First-principles data

Calculations on monoclinic AuAg₉InSb (gold silver indium antimonide) (#6) with DFT (PBEsol) yield a density of 11.02 g/cm³, a mean distance to the nearest neighbour of 2.870 Å, a lattice constant a of 5.868 Å, a lattice constant b of 4.119 Å, a lattice constant c of 9.232 Å and a β of the conventional cell of 108.5 °.

Calculations on CsCl-type NiMn with DFT (PBEsol) yield a density of 8.002 g/cm³, a mean distance to the nearest neighbour of 2.483 Å, a lattice constant a of 2.868 Å and a mean distance from the Mn site to its 8 nearest neighbours of 2.483 Å. When it is measured, a = 2.97 Å (β, cubic, powder, precipitate isolated from aged Fe-Ni-Mn martensite, X-ray diffraction).

Calculations on SrHg (Pm-3m) with DFT (PBE) yield a density of 7.374 g/cm³, a mean distance to the nearest neighbour of 3.480 Å, a lattice constant a of 4.019 Å and a mean distance from the Sr site to its 8 nearest neighbours of 3.480 Å. When it is measured, a = 3.93 Å (CsCl type).

With DFT (PBE), we obtain for orthorhombic KLaZr₂O₆ (potassium lanthanum zirconium oxide) (#25) a density of 5.217 g/cm³, a mean distance to the nearest neighbour of 2.193 Å, a lattice constant a of 4.138 Å, a lattice constant b of 8.372 Å, a lattice constant c of 4.194 Å and a mean distance from the Zr site to its 6 nearest neighbours of 2.103 Å.

Calculations on B2 NiGa (Pm-3m) with DFT (PBE) yield a density of 8.568 g/cm³, a mean distance to the nearest neighbour of 2.529 Å, a lattice constant a of 2.920 Å and a mean distance from the Ni site to its 8 nearest neighbours of 2.529 Å. Experiment gives it a = 2.886 Å (B2).

With DFT (PBE), we obtain for fcc Fe (Fm-3m) (remark: not the ground state) a density of 8.678 g/cm³, a mean distance to the nearest neighbour of 2.472 Å, a lattice constant a of 3.496 Å and a mean distance from the Fe site to its 12 nearest neighbours of 2.472 Å. Experimentally, it has a density of 7.65 g/cm³ (γ, fcc, high-temperature phase) and a = 3.65 Å (γ).

Calculations on monoclinic S (#12) (at 4.5 GPa) with DFT (PBEsol) yield a density of 3.357 g/cm³, a mean distance to the nearest neighbour of 2.366 Å and a shortest distance from S to another atom of 2.347 Å. In the lab, S (S8 molecular solid, Fddd) at ambient pressure shows a density of 2.07 g/cm³ (298 K).

Calculations on hexagonal S2 Te2 Ti1 W1 (#187) with PBE+D3(BJ) yield a density of 7.349 g/cm³, a mean distance to the nearest neighbour of 2.583 Å, a lattice constant a of 3.404 Å, a lattice constant c of 12.41 Å and a mean distance from the Ti site to its 6 nearest neighbours of 2.455 Å.

Calculations on orthorhombic Ca1 Hf1 O6 Sn1 Sr1 (#47) with DFT (r2SCAN) yield a density of 6.421 g/cm³, a mean distance to the nearest neighbour of 2.196 Å, a lattice constant a of 4.083 Å, a lattice constant b of 5.737 Å, a lattice constant c of 5.750 Å and a mean distance from the Ca site to its 12 nearest neighbours of 2.870 Å.

Calculations on metacinnabar (HgS) with DFT (r2SCAN) yield a density of 7.380 g/cm³, a mean distance to the nearest neighbour of 2.571 Å, a lattice constant a of 5.938 Å and a mean distance from the S site to its 4 nearest neighbours of 2.571 Å. In the lab, it shows a density of 7.73 g/cm³ (β (black), powder) and a = 5.852 Å (β).

Calculations on rhombohedral KNbO₃ (#160) with DFT (PBE) yield a density of 4.459 g/cm³, a mean distance to the nearest neighbour of 2.071 Å, a lattice constant a of 5.735 Å, a lattice constant c of 7.061 Å and a mean distance from the K site to its 6 nearest neighbours of 2.826 Å. When KNbO3 (orthorhombic, Amm2) is measured, the density is 4.617 g/cm³.

Calculations on orthorhombic Ca₂TiSnO₆ (calcium titanium tin oxide) (#25) with DFT (PBE) yield a density of 4.382 g/cm³, a mean distance to the nearest neighbour of 2.026 Å, a lattice constant a of 3.952 Å, a lattice constant b of 7.864 Å, a lattice constant c of 4.180 Å and a mean distance from the Ca site to its 12 nearest neighbours of 2.857 Å.

Calculations on rhombohedral Se1 Te1 W1 (#160) with PBE+D3(BJ) yield a density of 9.793 g/cm³, a mean distance to the nearest neighbour of 2.603 Å, a lattice constant a of 3.395 Å, a lattice constant c of 19.90 Å and a mean distance from the W site to its 6 nearest neighbours of 2.631 Å.

With DFT (r2SCAN), we obtain for Zr3CN2 (C2/m) a density of 7.006 g/cm³, a mean distance to the nearest neighbour of 2.300 Å, a lattice constant a of 10.35 Å, a lattice constant b of 4.625 Å, a lattice constant c of 6.548 Å and a β of the conventional cell of 108.4 °.

With DFT (PBE), we obtain for cubic intermetallic Li₂AgSn (#216) a density of 5.617 g/cm³, a mean distance to the nearest neighbour of 2.847 Å, a lattice constant a of 6.576 Å and a mean distance from the Sn site to its 8 nearest neighbours of 2.847 Å. In the lab, Li2AgSn (F-43m) shows a = 6.552 Å (Li2EX series).

With DFT (PBE), we obtain for monoclinic TaVO₅ (tantalum vanadium oxide) (#6) a density of 5.728 g/cm³, a mean distance to the nearest neighbour of 1.830 Å, a lattice constant a of 3.839 Å, a lattice constant b of 3.679 Å, a lattice constant c of 6.519 Å and a β of the conventional cell of 100.9 °.

Calculations on hexagonal intermetallic Fe₆GaSn (#187) with DFT (PBEsol) yield a density of 8.784 g/cm³, a mean distance to the nearest neighbour of 2.491 Å, a lattice constant a of 5.225 Å, a lattice constant c of 4.186 Å and a mean distance from the Fe site to its 12 nearest neighbours of 2.588 Å.

With rev-vdW-DF2, we obtain for tetragonal Cd3 Se3 Sn1 Te1 (#99) a density of 6.688 g/cm³, a mean distance to the nearest neighbour of 2.842 Å, a lattice constant a of 4.162 Å, a lattice constant c of 11.76 Å and a mean distance from the Cd site to its 3 nearest neighbours of 2.899 Å.

With rev-vdW-DF2, we obtain for GeBi2SeTe3 (R3m) a density of 7.246 g/cm³, a mean distance to the nearest neighbour of 2.984 Å, a lattice constant a of 4.297 Å, a lattice constant c of 40.95 Å and a mean distance from the Bi site to its 6 nearest neighbours of 3.122 Å.

Calculations on hexagonal Ca3 S1 Se2 (#187) (P6̄m2 configuration, 25% heteroatomic pairs) with DFT (PBE) yield a density of 3.346 g/cm³, a mean distance to the nearest neighbour of 2.926 Å, a lattice constant a of 4.102 Å and a lattice constant c of 21.13 Å.

With DFT (PBE), we obtain for rhombohedral Al4 C2 Sn1 (#160) a density of 3.770 g/cm³, a mean distance to the nearest neighbour of 2.163 Å, a lattice constant a of 3.267 Å, a lattice constant c of 35.83 Å and a mean distance from the Sn site to its 4 nearest neighbours of 3.144 Å.

With DFT (r2SCAN), we obtain for tetragonal intermetallic MgLi₆Zn (#123) a density of 1.520 g/cm³, a mean distance to the nearest neighbour of 2.827 Å, a lattice constant a of 4.789 Å, a lattice constant c of 6.256 Å and a mean distance from the Li site to its 12 nearest neighbours of 2.994 Å.

Calculations on tetragonal intermetallic MnCo₃ (#123) with DFT (PBEsol) yield a density of 8.767 g/cm³, a mean distance to the nearest neighbour of 2.418 Å, a lattice constant a of 2.775 Å, a lattice constant c of 5.698 Å and a mean distance from the Co site to its 8 nearest neighbours of 2.420 Å.

With DFT (PBEsol), we obtain for BaPbSn2O6 (P4/mmm) a density of 8.135 g/cm³, a mean distance to the nearest neighbour of 2.216 Å, a lattice constant a of 4.107 Å, a lattice constant c of 8.204 Å and a mean distance from the Pb site to its 12 nearest neighbours of 2.892 Å.